compound & space group & case & theory & remark & result & experiment \\
\hline
BiLaMg2O6 & R-3, #148 & - & r²SCAN & - & V/N 13.8 Å³ per atom & - \\
Ga2Na2STe3 & P3m1, #156 & - & rVV10 & - & lowest optical phonon frequency at Γ (imaginary shown as negative) -43.45 cm⁻¹ & - \\
Sn3Ni2Cu4Sb3 & R32, #155 & - & PET-OMat-S (machine-learned potential) & without LO-TO splitting & highest Γ-point phonon frequency 234 cm⁻¹ & - \\
Al4GaN5 & I-4, #82 & - & r²SCAN & - & E_form -1.47 eV/atom & - \\
BeMgSrN2 & I4mm, #107 & - & r²SCAN & - & hole effective mass (harmonic mean over directions) 0.728 m_e & - \\
CoFe2Mn & I4/mmm, #139 & - & PBEsol & doubtful & V/N 10.5 Å³ per atom & - \\
lutetium(III) selenide & P2_1/m, #11 & - & PBEsol & doubtful & static dielectric constant κ 18.1 & - \\
CdB2PbO6 & R-3, #148 & +1.2% (10-10) biaxial strain & r²SCAN & - & static dielectric constant κ 11.2 & - \\
Cd2ZnPbSe2Te2 & Cm, #8 & - & rev-vdW-DF2 & - & E_form -0.42 eV/atom & - \\
WMo2Nb & P4/mmm, #123 & - & HSE06 & - & V/N 16.0 Å³ per atom & - \\
Ni2CuSn & I4/mmm & - & PET-OMat-S (machine-learned potential) & - & E_form -0.15 eV/atom & - \\
V2CuTe4 & C2/m, #12 & - & MACE-MPA-0 (machine-learned potential) & - & V/N 23.2 Å³ per atom & - \\
KCd2InSe4 & I-42m & - & DSH & - & calculated minimum vertical band gap 2.002 eV & - \\
Al3RhIr2Mg3 & P-62m, #189 & - & PBEsol & - & mean density of states in a window of roughly ±0.2 eV centred on EF 0.387 states/eV per atom; G_Hill 59.46 GPa; aggregate Young's modulus Y (VRH) 155.2 GPa; C11 232.7 GPa; C12 113.0 GPa; C13 85.34 GPa & - \\
8H-zinc sulfide & - & - & AM05 & - & calculated minimum vertical band gap 2.071 eV & band gap = 3.83 eV (8H) \\
Au2PdBa & R-3m, #166 & - & r²SCAN & without LO-TO splitting & highest Γ-point phonon frequency 167 cm⁻¹ & - \\
Al5GaP5As & Cm, #8 & at a pressure of 1 GPa & r²SCAN & - & longest Al–X distance (X = first-shell neighbor) 2.426 Å; ΔV/V -1.111 % & - \\
Hg3BeS2Se2 & Fmm2, #42 & +1% (001) biaxial strain & TM & - & V/N 23.9 Å³ per atom & - \\
Li2Mg & Cmcm & - & PBEsol & - & mean density of states in a window of roughly ±0.2 eV centred on EF 0.484 states/eV per atom & - \\
ZrCdNa2O4 & I-4, #82 & - & MACE-MPA-0 (machine-learned potential) & - & E_form -2.18 eV/atom & - \\
hexagonal Ga2S3 & P61 & +1% biaxial strain in the (0001) plane & HSE06 & - & calculated minimum vertical band gap 2.924 eV & unstrained Ga2S3 (Cc): band gap = 3.4 eV \\
InNiRhSc & Imm2, #44 & - & r²SCAN+rVV10 & - & mean density of states in a window of roughly ±0.4 eV centred on EF 0.610 states/eV per atom & - \\
Bi2Sr3Se6 & R-3m, #166 & uniaxial strain ε = -1% along [1-100] & r²SCAN+D3(BJ) & - & lowest optical phonon frequency at Γ (imaginary shown as negative) 22.83 cm⁻¹ & - \\
Co4AlNb & F-43m, #216 & - & r²SCAN & - & mean density of states in a window of roughly ±0.2 eV centred on EF 0.968 states/eV per atom; degree of spin polarisation around EF -57.38 %; largest on-site spin moment 1.665 Bohr magnetons & - \\
B1 beryllium telluride & - & - & GFN1-xTB (tight binding) & - & V/N 17.4 Å³ per atom & - \\
Al3NiPtCo & P4mm, #99 & - & MACE-MPA-0 (machine-learned potential) & - & lowest optical phonon frequency at Γ (imaginary shown as negative) 78.81 cm⁻¹ & - \\
Sn2GeSiO8 & Cmm2 & - & PET-OMAD-S (machine-learned potential) & - & V/N 10.3 Å³ per atom & - \\
SnZrBa2O6 & P4/mmm, #123 & - & rigid-ion Morse (force field) & without LO-TO splitting & highest Γ-point phonon frequency 846 cm⁻¹ & - \\
CaLiN & P4_2/mmc, #131 & - & LDA & - & lowest optical phonon frequency at Γ (imaginary shown as negative) 193.3 cm⁻¹ & - \\
CaF2 & Fm-3m & -1.5% uniaxial strain along [110] & PBEsol & - & V/N 13.2 Å³ per atom & unstrained CaF2 (Fm-3m): volume = 13.50 Å³/atom (100 K, diffraction) \\
In2CO & R-3m, #166 & - & HSE06 & - & lowest optical phonon frequency at Γ (imaginary shown as negative) 51.83 cm⁻¹ & - \\
HgCdMg2Te4 & P3m1, #156 & - & SevenNet-l3i5+D3(BJ) (machine-learned potential) & - & V/N 34.1 Å³ per atom & - \\